Calculated properties

SevenNet-l3i5+D3(BJ) (machine-learned potential) gives Sc4TeSe5 in C2 a volume of 24.5 Å³ per atom.
r²SCAN predicts that Cs$_{2}$Rb$_{2}$Ag$_{3}$AuS$_{2}$Se$_{2}$ in P1, triclinic has a volume of 37.2 Å³ per atom.
In experiments on CrCl3 (P3212), the volume is 22.60 Å³/atom (diffraction). rev-vdW-DF2 predicts that rhombohedral CrCl3 in R-3 has a volume of 21.8 Å³ per atom.
EAM (force field) predicts that TaMo in I4/mmm has a volume of 16.7 Å³ per atom.
SevenNet-l3i5 (machine-learned potential) predicts that Ba4Zn3AgPb4 in Imm2 has a volume of 34.3 Å³ per atom.
Experiment gives InVO4 (Cmcm) a volume of 13.53 Å³/atom (diffraction). BEEF-vdW gives InVO$_{4}$ in I4$_{1}$/a, tetragonal a volume of 11.6 Å³ per atom.
PET-OMAD-S (machine-learned potential) gives Na$_{2}$HgSnSe$_{4}$ in I$\bar{4}$, tetragonal a volume of 30.4 Å³ per atom.
HISS gives Hf$_{2}$TiSiGe in Pmc2$_{1}$, orthorhombic a volume of 17.3 Å³ per atom.
r2SCAN+rVV10 gives Sr$_{3}$CoC$_{3}$P$_{3}$ in P6$_{3}$/m, hexagonal a volume of 22.1 Å³ per atom.
PET-OMat-S (machine-learned potential) gives TiMoC in I4$_{1}$md, tetragonal a volume of 12.9 Å³ per atom.
MS-PBEl gives LaUAs$_{2}$ in P4/mmm, tetragonal a volume of 26.8 Å³ per atom.
r2SCAN+D3(BJ) gives NbMo$_{2}$SSe$_{5}$ in Cm, monoclinic a volume of 20.4 Å³ per atom.
r²SCAN predicts that La$_{6}$HfSc$_{2}$ in Immm, orthorhombic has a volume of 32.0 Å³ per atom.
r²SCAN gives In$_{6}$Ga$_{2}$PNAs$_{6}$ in P1, triclinic a volume of 24.8 Å³ per atom.
PBEsol predicts that NiCuAl$_{2}$ in Fm$\bar{3}$m, cubic has a volume of 12.2 Å³ per atom.
TPSS gives Al$_{2}$AsN in Cm, monoclinic a volume of 15.6 Å³ per atom.
MACE-MPA-0 (machine-learned potential) predicts that TaMnNi$_{5}$Rh in Pmmm, orthorhombic has a volume of 12.5 Å³ per atom.
HSE06 predicts that ordered Mg$_{0.5}$Cd$_{0.5}$S$_{0.5}$Se$_{0.5}$ in P4/mmm, tetragonal has a volume of 20.6 Å³ per atom.
r²SCAN predicts that CaMgCo$_{3}$O$_{8}$ in Cm, monoclinic has a volume of 10.4 Å³ per atom.
EAM (force field) predicts that TaMo6 in I4/mmm has a volume of 15.9 Å³ per atom.
HSE06 predicts that Ba$_{2}$H$_{3}$I in P$\bar{3}$m1, trigonal has a volume of 23.6 Å³ per atom.
Measurements on LaVO4 (P21/c) find a volume of 13.90 Å³/atom (293 K, diffraction). HSE06 gives tetragonal LaVO$_{4}$ a volume of 15.1 Å³ per atom.
r²SCAN predicts that Fe$_{2}$Ni$_{3}$Cu in P4/mmm, tetragonal has a volume of 11.1 Å³ per atom.
PET-MAD-S 1.6 (machine-learned potential) predicts that SrCuGe in P$\bar{6}$m2, hexagonal has a volume of 23.3 Å³ per atom.